Calculated properties

CoRu3 (P63/mmc) by r2SCAN => mean Bader charge (Co) 0.15 e, mean Bader charge (Ru) -0.05 e
Sr2TiGeO6 (Fm-3m) by r2SCAN => electron density of states mass 8.3 m_e, effective density of conduction states at 300 K 6e+20 per cm³, distance to the next conduction band 0.00 eV, hole mass 1.8 m_e, hole density of states mass 5.0 m_e, effective density of valence states at 300 K 2.8e+20 per cm³
CrF4 (P21/c) by r2SCAN+U+rVV10 => volume 11.5 Å³ per atom [experiment: CrF4 (C2/c): volume = 12.42 Å³/atom (diffraction)]
NdMg2Cu9 (P63/mmc) by r2SCAN => plasma frequency 3.87 eV, rms Fermi velocity 4.49 ×10⁵ m/s, resistivity times mean free path 16.1 ×10⁻¹⁶ Ω m², lowest plasma frequency 3.30 eV, highest plasma frequency 4.83 eV, resistivity times mean free path along best axis 10.7 ×10⁻¹⁶ Ω m²